DFT results

crystal	space group	system	observed	method	remark	result
calcite-type cobalt(II) carbonate	-	-	volume = 9.37 Å³/atom (diffraction)	PBE	-	volume 9.5 Å³ per atom
indium(III) antimonide (InSb)	-	-1% uniaxial strain parallel to [001]	unstrained InSb (F-43m): volume = 34.12 Å³/atom (diffraction)	PBE+D3(BJ)	-	volume 35.0 Å³ per atom
Hg2SeTe	R3m	-	-	Stillinger-Weber (force field)	-	volume 30.8 Å³ per atom
FePt$_{2}$Pd	P4/mmm	lattice fixed to that of FePt$_{2}$Co	-	PBEsol	-	net spin moment 1.03 Bohr magnetons per atom
IrPt$_{2}$Ni$_{5}$Si$_{8}$	Pm	(001) in-plane biaxial strain of +2.4%, no out-of-plane cell relaxation	-	r2SCAN+rVV10	-	density of states N(E) averaged over approximately E$_{F}$ ± 0.4 eV 0.262 states/eV per atom; energy difference ΔE with respect to the unstrained lattice 19.66 meV atom⁻¹; mean in-plane stress σ$_{∥}$ (positive = tensile) 9.556 GPa
B2 TiZn	Pm-3m	-	-	BLYP	-	volume 15.9 Å³ per atom
Sr$_{2}$ScNbO$_{6}$	Amm2	-	-	r2SCAN	-	calculated minimum vertical band gap 1.825 eV
Heusler MnRh$_{2}$Sn	Fm$\bar{3}$m	-	volume = 15.27 Å³/atom (diffraction)	r2SCAN+rVV10	-	volume 15.1 Å³ per atom
AlB$_{3}$P$_{4}$	P$\bar{4}$3m	-	-	WC	-	calculated band gap 0.88 eV
WMnCo$_{2}$P$_{2}$	Pmn2$_{1}$	(100) in-plane biaxial strain of +3%, no out-of-plane cell relaxation	-	MACE-MPA-0 (machine-learned potential)	-	energy difference ΔE with respect to the unstrained lattice 22.99 meV atom⁻¹; mean in-plane stress σ$_{∥}$ (positive = tensile) 10.11 GPa
HfO2	P3121	-	HfO2 (P21/c): volume = 11.53 Å³/atom (diffraction)	PBEsol	-	volume 24.3 Å³ per atom
InGaP$_{2}$	R3m	-2% (0001) biaxial strain	unstrained InGaP2 (alloy, F-43m): band gap = 1.9 eV (295 K)	vdW-DF-cx	-	calculated band gap 0.72 eV
ReSSe	-	2D sheet	-	MACE-MPA-0 (machine-learned potential)	-	average in-plane Young's modulus Y$_{2D}$ 33.81 N/m
InS	-	sheet, -2.4% uniaxial strain along a shortest lattice vector	-	PBEsol	doubtful	orientationally averaged effective hole mass (harmonic average) 2.791 m₀
K3PS2Se2	Fmm2	-	-	LDA	-	effective mass of electrons 0.67 m₀
In$_{2}$Ga$_{2}$AlP$_{5}$	R3m	-3.6% (0001) biaxial strain	-	r2SCAN	-	orientationally averaged effective hole mass (harmonic average) 0.314 m₀; energy difference ΔE with respect to the unstrained lattice 34.06 meV atom⁻¹; mean in-plane stress σ$_{∥}$ (positive = tensile) -7.003 GPa
In$_{2}$GaTl$_{2}$Sb$_{5}$	Imm2	-	-	PBE	-	E$_{form}$ -0.02 eV per atom
Mo$_{2}$SSe$_{3}$	P3m1	(0001) in-plane biaxial strain of +2%, no out-of-plane cell relaxation	-	PBE+D3(BJ)	-	effective mass of electrons 0.69 m₀
Ti$_{6}$SeS$_{5}$	P$\bar{6}$m2	-1.5% (0001) biaxial strain	-	PBEsol	-	volume 14.3 Å³ per atom
CaCu5-type LaCo$_{5}$	P6/mmm	-1% (0001) biaxial strain	-	PBEsol	-	lattice strain perpendicular to the (0001) planes 0.872 %
zirconium ditelluride (ZrTe$_{2}$)	P$\bar{3}$m1	-	-	LDA	without LO-TO splitting	maximum zone-center phonon frequency (no LO-TO splitting) 224 cm⁻¹
Co$_{2}$AsSb	Cm	-	-	LDA	doubtful: it includes the strain energy of another functional's geometry	E$_{form}$ -0.26 eV per atom
germanium monosulfide (GeS)	-	2D sheet	-	r2SCAN	-	E$_{vac}$ − E$_{VBM}$ 4.69 eV
HfSnS4	Cm	-	-	LDA	-	calculated minimum vertical band gap 0.722 eV
AlGaO3	R32	-	-	LDA	-	E$_{form}$ -2.86 eV per atom
pyrochlore ytterbium titanate	-	-	-	PBE0	4f levels left out	calculated minimum vertical band gap 5.006 eV
MoReS3Se	P3m1	-	-	LDA	-	volume 17.3 Å³ per atom
ZrO2	P42/nmc	-	ZrO2 (phase not stated): formation enthalpy = -1084.4 kJ/mol	LDA	-	E$_{form}$ -3.88 eV per atom
cadmium telluride (CdTe)	P6$_{4}$22	+1% uniaxial strain parallel to [0001]	-	Stillinger-Weber (force field)	-	energy difference ΔE with respect to the unstrained lattice 0.275 meV atom⁻¹; uniaxial stress (+ tensile, − compressive) 0.279 GPa
Bi$_{3}$SbSe$_{3}$Te$_{3}$	Cm	+3% (001) biaxial strain	-	r2SCAN	-	calculated band gap 0.72 eV
Cs$_{3}$BrI$_{2}$	C2/m	+3% (010) biaxial strain	-	PBEsol	doubtful	orientationally averaged effective hole mass (harmonic average) 1.125 m₀
γ-H$_{2}$CdO$_{2}$	-	-	volume = 9.85 Å³/atom (diffraction)	PBEsol	-	volume 9.8 Å³ per atom